First-principles data

Formula  Space group  Case  Method  Remark  Result  experimental value
GaMn2Mo  Fm-3m  -  DFT-r2SCAN  doubtful  density of states within about 0.2 eV of the Fermi level 0.459 states/eV per atom; mean Fermi velocity 3.576 10⁵ m/s; spin polarisation near the Fermi level -25.71 %; shear modulus (Hill average) 52.32 GPa; Young's modulus (Hill average) 138.5 GPa; elastic constant C11 151.8 GPa  -
SnTi3C  Pm-3m  -  DFT-PBEsol  -  formation energy -0.68 eV/atom  -
Co6MoTi  P-6m2  -2% biaxial strain in the (0001) plane  SevenNet-l3i5 (machine-learned potential)  -  volume 11.3 Å³/atom  -
AlTlPo2  I4/mcm  +4.5% biaxial strain in the (001) plane  DFT-HSE06  -  calculated band gap 0.41 eV  -
Y2NiAl4Ge2  I4/mmm  -2.4% biaxial strain in the (110) plane  DFT-r2SCAN  doubtful  density of states within about 0.2 eV of the Fermi level 0.328 states/eV per atom  -
Cu2Ag2EuBaGe4  C222  +2% uniaxial strain along [001]  HISS  -  net magnetic moment 0.70 μB/atom  -
lead polonide  F-43m  -  DFT-HSE06  without LO-TO splitting  highest zone-center phonon frequency 89 cm-1  -
WCr2PtN  P4/mmm  -  HSE03  -  largest spin moment on one atom 2.810 μB  -
Ir2NpGe2  I4/mmm  -  DFT-PBEsol  without LO-TO splitting  highest zone-center phonon frequency 295 cm-1  -
distorted 1T-niobium(IV) telluride  -  +4.5% biaxial strain in the (010) plane  DFT-r2SCAN  -  lattice constant a 15.73 Å; lattice constant b 3.634 Å; lattice constant c 10.04 Å; density 6.505 g/cm³; mean distance to the nearest neighbour 2.761 Å; shortest distance from Te to its first shell of neighbours 2.696 Å  NbTe2 (C2/m): a = 19.321, b = 3.634, c = 9.308 Å (295 K, powder XRD, on the paper's own axes); unstrained NbTe2 (C2/m): density = 7.6 g/cm³
AlRh2Ta  P4/mmm  -1% uniaxial strain along [110]  rev-vdW-DF2  -  volume 14.4 Å³/atom  -
Sn2In3Ni4Sb  P3m1  -  DFT-PBEsol  -  volume 18.3 Å³/atom  -
ZrSi2GeO8  Cm  -  rSCAN  -  hole mass (harmonic mean over directions) 2.566 m_e  -
GaRh2YGe  P4/nmm  on the lattice of YRh2GaSi  DFT-r2SCAN  -  elastic constant C33 217.4 GPa; elastic constant C44 44.65 GPa; Poisson's ratio (Hill average) 0.395; longitudinal speed of sound in a polycrystal 5.133 km/s; transverse speed of sound in a polycrystal 2.143 km/s; elastic Debye temperature 281.1 K  -
Nb5Cu  P4/mmm  -  DFT (LDA)  -  density of states within about 0.2 eV of the Fermi level 1.009 states/eV per atom  -
B6NP5  Pmm2  +3% biaxial strain in the (001) plane, other dimensions held  TASK  -  mean electron effective mass 0.34 m_e  -